DFT results

Calculations on ordered Hf0.5Zr1.5Ag in P4mm, No. 99 with HSE06 hybrid DFT yield a B_0 of 107 GPa. Calculations on ZnWN2 in P63/mmc, No. 194 (-2.25% biaxial strain parallel to (10-10)) with SevenNet-l3i5 (machine-learned potential) yield a cell volume per atom of 10.0 Å³ per atom. With r2SCAN meta-GGA, we obtain for CaMg2BiAs in P3m1, No. 156 a mass density of 4.659 g/cm3, a mean nearest-neighbor separation of 2.822 Å, a length of lattice vector a of 4.545 Å, a c of 7.425 Å and a mean bond length between the Bi site and its 4 nearest neighbours of 2.871 Å. With optB86b-vdW, we obtain for CoPt3 in I4/mmm, No. 139 a N(E) within ~0.2 eV of E_F of 1.315 states/eV per atom, an average Fermi velocity of 3.128 10⁵ m/s, a spin polarization P close to the Fermi level of -21.72 % and a largest atomic spin magnetic moment of 1.895 Bohr magnetons. In the lab, CoPt3 (L1_2 ordered, Pm-3m) shows an ordered moment of 1.64 μB (for Co, bulk, chemically ordered, polarized neutron scattering). With DFT-LDA, we obtain for Y2CrN in R-3m, No. 166 (+3% biaxial strain parallel to (0001)) a magnetic moment of 0.96 Bohr magnetons per atom. Calculations on LaTi2PdAu in I4mm, No. 107 with MACE-MPA-0 (machine-learned potential) yield a B_0 of 94 GPa. Calculations on HfSnS4 in I-4, No. 82 with r2SCAN meta-GGA yield a cell volume per atom of 29.4 Å³ per atom. With r2SCAN meta-GGA, we obtain for TaPt2 in I4/mmm, No. 139 a N(E) within ~0.4 eV of E_F of 0.360 states/eV per atom and a highest Γ-point phonon frequency of the simulation cell of 181.1 cm⁻¹. Calculations on VHf2NbC4 in Cmmm, No. 65 with DFT (PBEsol) (remark: without LO-TO splitting) yield an ω_max(Γ) of 766 cm⁻¹. Calculations on Hf2SnTiO8 in Cmm2, No. 35 with r2SCAN meta-GGA yield a direction-averaged hole mass m_h (harmonic mean) of 1.919 m0. With HISS, we obtain for NaAlSnS4 in I-4, No. 82 a calculated lowest direct band-gap energy E_dir of 4.573 eV. With HSE06+D3(BJ), we obtain for Ga2Sb2Te5Se in Cm, No. 8 (remark: doubtful) an electron band mass of 0.31 m0. Calculations on WSSe in R3m, No. 160 (+1.5% biaxial (0001) strain at constant perpendicular cell length) with BEEF-vdW (remark: without LO-TO splitting) yield an ω_max(Γ) of 397 cm⁻¹. In experiments on WSSe (Janus 2H-type monolayer, P3m1), the highest zone-centre phonon is 420 cm⁻¹ (monolayer, 298 K, Raman). Calculations on Ga2InN2Sb in Cm, No. 8 with DFT-LDA yield a N(E) within ~0.2 eV of E_F of 0.247 states/eV per atom. With HSE06+D3, we obtain for carbon diselenide in Cmce, No. 64 (under 3 GPa pressure) a c of 8.858 Å, a mass density of 3.918 g/cm3, a mean nearest-neighbor separation of 1.686 Å, a minimum first-shell distance around C of 1.686 Å, a largest C–ligand distance in the first coordination shell of 1.686 Å and a volumetric strain of -27.41 %. Calculations on InAl3P3N in P3m1, No. 156 with rVV10 yield a min. optical phonon freq. at Γ (imag. as negative) of 57.67 cm⁻¹. Calculations on Mg2TaO3 in C2/m, No. 12 with optB88-vdW yield a N(E) within ~0.4 eV of E_F of 0.313 states/eV per atom. With PET-MAD-S 1.6 (machine-learned potential), we obtain for CaZnSi3 in I4mm, No. 107 a min. optical phonon freq. at Γ (imag. as negative) of 73.28 cm⁻¹. With MN15-L, we obtain for inverse perovskite La3InO a N(E) within ~0.2 eV of E_F of 0.571 states/eV per atom. With r2SCAN meta-GGA, we obtain for ordered In0.25Al0.75Sb in Cm, No. 8 a mean bond length between the Al site and its 4 nearest neighbours of 2.685 Å. Calculations on Ti2N2O in I4/mmm, No. 139 with DFT-LDA (remark: doubtful: it includes the strain energy of another functional's geometry) yield a ΔE_f of -2.22 eV atom⁻¹. Calculations on TiNiCo4 in F-43m, No. 216 with r2SCAN meta-GGA (remark: doubtful) yield a magnetic moment of 1.05 Bohr magnetons per atom. With r2SCAN meta-GGA, we obtain for MgGa2SeSTe2 in P1, No. 1 a static dielectric constant ε_0 of 9.5. With SevenNet-l3i5 (machine-learned potential), we obtain for Zr3Ti3MnCo2Pd3 in Cmm2 a Voigt–Reuss–Hill shear modulus of 24.98 GPa, an aggregate Young's modulus Y (VRH) of 70.77 GPa, a highest Γ-point phonon frequency of the simulation cell of 233.1 cm⁻¹, a mixing enthalpy with respect to P4mm ZrTiCoPd and P4mm ZrTiMnPd of -8.446 meV atom⁻¹, a Hill-averaged Poisson ratio of 0.417 and a longitudinal wave speed c_L in a polycrystal of 4.739 km/s. Calculations on magnesium cyanamide in R-3m, No. 166 (uniaxial [11-20] strain of -1.6%) with HSE06 hybrid DFT yield a calculated lowest direct band-gap energy E_dir of 5.920 eV, an elastic strain energy of 1.252 meV atom⁻¹ and a uniaxial stress (tension positive) of -2.198 GPa. With optB86b-vdW, we obtain for BaMg2PtSi in I4mm, No. 107 a ΔE_f of -0.60 eV atom⁻¹. Calculations on TiHf2NbC4 in Pmm2, No. 25 (cell parameters taken from TiTa2NbC4) with r2SCAN meta-GGA yield a bulk resistivity at room temperature of 14.3 μΩ-cm. Calculations on gold difluoride in Cmce, No. 64 with r²SCAN+D4 yield a N(E) within ~0.2 eV of E_F of 0.455 states/eV per atom. Calculations on SbBP2 in P3m1 with HSE06 hybrid DFT yield a calculated bandgap of 0.00 eV. With HSE06 hybrid DFT, we obtain for barium triselenide in Pc, No. 7 (remark: doubtful: it relaxed to a cell whose proportions differ from the given one's by over 8%) a cell volume per atom of 32.8 Å³ per atom. In experiments on BaSe3 (P-421m), the volume is 28.15 Å³/atom (diffraction). Calculations on Heusler FeCo2Ge in Fm-3m, No. 225 (uniaxial [110] strain of +2.4%) with HSE06 hybrid DFT yield a magnetic moment of 1.50 Bohr magnetons per atom. In the lab, unstrained FeCo2Ge (Fm-3m) shows a saturation moment per atom of 1.525 μB (polycrystal, magnetometry). With B1WC, we obtain for Ba4P2O in Cmce, No. 64 a calculated lowest direct band-gap energy E_dir of 1.700 eV.